Computed values

[DFT-PBEsol] Ba₂MgS₂I₂ (#139): lowest optical phonon at the zone centre (negative if imaginary) = 52.04 cm⁻¹
[PET-OMAD-S (machine-learned potential)] HfPdSi (#62): formation energy = -1.02 eV per atom
[DFT (r2SCAN)] La₂SeSTe₄, neutral Va(La) center (next to 4 S, 1 Se and 4 Te) in a sheet, 32 atoms/cell: density of states within about 0.4 eV of the Fermi level = 0.341 states/eV per atom
[r2SCAN+SOC] KTl2Br3 (Immm), (010) surface, 6.5 Å film (remark: doubtful: it includes the strain energy of another functional's geometry): surface energy = 0.10 J/m²
[vdW-DF3-opt2] CdInGaSiAs₄ (#82): formation energy = -0.16 eV per atom
[r2SCAN+SOC] AuSb (#225): density of states within about 0.2 eV of the Fermi level = 0.461 states/eV per atom, mean Fermi velocity = 12.77 10⁵ m/s
[DFT (r2SCAN)] TiRuRhZn (F-43m), (110) surface, 4.3 Å film: mean distance to the nearest neighbour = 2.449 Å, distance between the film's outermost nuclei = 2.485 Å, shortest distance between two atoms = 2.383 Å
[DFT (r2SCAN)] Pt₈Sn(001) (#139), d_slab = 7.9 Å: work function = 5.41 eV
[DFT-PBEsol] ZnIn₆SiN₈ (#111), Sb(Si) center, 1 in every 4 substituted (remark: doubtful): substitution energy = 3.98 eV
[hybrid DFT (HSE06)] Na2H4BO4Cl (P4/nmm): volume = 10.6 Å³ per atom; vs experiment: volume 10.64 Å³/atom (diffraction)
[hybrid DFT (HSE06)] HfCoNiIn (#216), Fe(Ni) center, 1 in every 8 substituted: substitution energy = 2.00 eV
[DFT-PBEsol] SrRhAuGa₂(110) (#129), d_slab = 6.5 Å: work function = 3.67 eV
[DFT (LDA)] KIBr₆ (#2), neutral Oᵢ center, relative to the pure elements, supercell of 24 atoms (remark: doubtful: it includes the strain energy of another functional's geometry): formation energy = -0.09 eV
[BEEF-vdW] Fe7Ga3 (P-1), Cd substituting for Ga (next to 12 Fe), 1 in 9: density of states within about 0.4 eV of the Fermi level = 0.678 states/eV per atom, spin polarisation near the Fermi level = -41.96 %, net spin moment of the cell = 46.84 μB, largest spin moment on one atom = 2.374 μB
[DFT (LDA)] Ti₂TaRu₃(010) (#65), d_slab = 13.0 Å (remark: doubtful: it includes the strain energy of another functional's geometry): surface energy = 2.74 J/m²
[DFT-PBEsol] BaSi₂ (barium disilicide) (#191): formation energy = -0.42 eV per atom; vs experiment: BaSi2 (Pnma): formation enthalpy -36.6 kcal/mol (298 K)
[PET-OMAD-S (machine-learned potential)] Cr2WMoN4 (P3m1): shear modulus (Hill average) = 205.5 GPa, Young's modulus (Hill average) = 513.0 GPa, elastic constant C11 = 573.9 GPa, elastic constant C12 = 203.3 GPa, elastic constant C13 = 198.6 GPa, elastic constant C33 = 726.8 GPa
[DFT (LDA)] WCr₄ (#87), neutral Hᵢ center, W-rich case, periodic cell with 25 atoms (remark: doubtful: it includes the strain energy of another functional's geometry): formation energy = 0.02 eV
[DFT (r2SCAN)] Rb₂CuAuCl₂Br₄ (#139), Se(Br) center, 1 in every 12 substituted: net spin moment of the cell = 1 μB, largest spin moment on one atom = 0.423 μB
[rev-vdW-DF2] MgPtPdAu (#47), neutral Va(Au) center, relative to the pure elements, supercell of 32 atoms (remark: doubtful: it includes the strain energy of another functional's geometry): formation energy = 1.67 eV
[r2SCANh] Cu₄CoSi₂S₇ (#5) (remark: not the ground state): calculated band gap = 1.43 eV
[hybrid DFT (HSE06)] Y₂Pd₆B (#166): density of states within about 0.2 eV of the Fermi level = 0.280 states/eV per atom
[hybrid DFT (HSE06)] BaFe₂C₂ (#139), Mn(Fe) center, 1 in every 10 substituted: density of states within about 0.4 eV of the Fermi level = 0.294 states/eV per atom
[DFT-PBEsol] FePd2Zn (P4/mmm), (110) surface, 3.9 Å film: surface energy = 1.83 J/m²
[r2SCAN+D3(BJ)] Pt₄CuSn(100) (#12), d_slab = 6.6 Å: work function = 5.12 eV
[DFT (r2SCAN)] Pt₆Cu₃NiAl₆ (#107): calculated band gap = 0.00 eV
[DFT-PBEsol] SrPtZn (#194): volume = 22.7 Å³ per atom
[GAM] Mg₂YGa₄(001) (#15), d_slab = 8.7 Å: density of states within about 0.2 eV of the Fermi level = 0.585 states/eV per atom
[DFT (r2SCAN)] V4SiSe8 (F-43m), (001) surface, 5.0 Å film (remark: doubtful): electron affinity = 4.78 eV
[SCAN+rVV10] rhombohedral BiAlO₃ (#161), Er(Bi) center, 1 in every 8 substituted: net spin moment of the cell = 3 μB, largest spin moment on one atom = 3.036 μB
[PET-OMAD-S (machine-learned potential)] CaHSBr(112̄0) (#186), d_slab = 10.8 Å: surface energy = 0.33 J/m²
[r2SCAN+D3(BJ)] Bi₅SbS₄Te₅ (#8), two-dimensional (2D) nanosheet, thickness 1 layer: electron affinity = 4.59 eV